Calculated properties

At the r²SCAN level, Y3Pd2In3 (Cmcm) shows a magnetic moment per atom of 0.00 μB/atom.

According to r²SCAN+rVV10, CuIn3P2Te2 (P-4m2, no. 115) has a mean atomic volume of 27.6 Å³/atom.

At the RPBE level, the (001) surface of Nb2Pd (Fmmm) shows a RPBE ΔE_ads(*C) of 0.578 eV, a ΔE_ads(CH3) at the RPBE level of 0.31 eV and an energy of adsorption of C minus that of CH3 using the Hammer–Hansen–Nørskov revised PBE (RPBE) functional of 0.26 eV.

According to r²SCAN, Sr2BeO3 (strontium beryllium oxide) (Cmce, no. 64) has an elongation of the crystal's equilibrium form of 1.02, a flatness of the equilibrium crystal habit of 1.27, an area fraction of the dominant facet family in the Wulff shape of 38 %, an area-averaged γ of the equilibrium crystal shape (ECS) of 0.845 J/m2, a formation energy of a 5 nm nanoparticle of -2.873 eV per atom and a Wulff shape sphericity Ψ of 0.89.

At the HSE06 level, Ca3V5O12 (calcium vanadium oxide) (Ia-3d, no. 230) shows a theoretical band gap Eg of 1.91 eV.

At the r²SCAN+rVV10 level, cryolite-type Na3CuF6 (P21/c) shows an elongation of the crystal's equilibrium form of 1.037, a flatness of the equilibrium crystal habit of 1, an area fraction of the dominant facet family in the Wulff shape of 25 %, an area-averaged γ of the equilibrium crystal shape (ECS) of 0.67 J/m2, a formation energy of a 5 nm nanoparticle of -2.498 eV per atom and a Wulff shape sphericity Ψ of 0.94.

According to r²SCAN+rVV10, the (10-14) surface of calcite LuBO3 (R-3c) has a surface energy γ of 1.17 J/m2.

According to r²SCAN, MgCdTe2 (P-4m2) has an ε∞ (r2SCAN) of 6.05.

According to the study of adsorption in HSE06+D4 (starting from r²SCAN+rVV10's structures), the (11-21) face of intermetallic BaCu2Zn3 (P6/mmm, no. 191) has an energy of adsorption of hydrogen from D4-corrected HSE06 of -0.34 eV.

According to r²SCAN, the (10-13) face of intermetallic AuZn3 (P6_3/mmc, no. 194) has a work function Φ of 4.40 eV.

At the r²SCAN+rVV10 level, the (100) face of ordered Zr0.2Ti0.8Be (P4/mmm, no. 123) shows a surface energy γ of 2.82 J/m2.

As measured, Cu3AsS4 (Pmn21) has a formation enthalpy of -0.2231 eV/atom (powder, 298 K, EMF). At the r²SCAN+rVV10 level, luzonite Cu3AsS4 shows a ΔHf of -0.29 eV per atom.

According to GGA-PBEsol, intermetallic YbAu2In (Fm-3m, no. 225) has a rigidity modulus of 22 GPa and an elastic modulus of 62 GPa.

At the r²SCAN level, interstitial H in Ca3Pt3Ga (Cmcm) shows an Eb of one added H atom of 0.46 eV, a ΔV on adding one H atom of 2.8 Å^3 and a change in total magnetic moment of the cell on adding one H atom of 0.00 μB.

According to r²SCAN, the (0001) face of Nb3VSe6 (niobium vanadium selenide) (P6_322, no. 182) (remark: on (0001), with the saddle 0.09 eV below the gas) has a r2SCAN activation energy for NH3 dissociation from the gas phase of 0.00 eV.

At the r²SCAN+rVV10 level, Y2SiSe (I4_1/amd, no. 141) shows an elongation of the crystal's equilibrium form of 1, a flatness of the equilibrium crystal habit of 1, an area-averaged γ of the equilibrium crystal shape (ECS) of 0.93 J/m2, a formation energy of a 5 nm nanoparticle of -1.343 eV per atom and a Wulff shape sphericity Ψ of 0.84.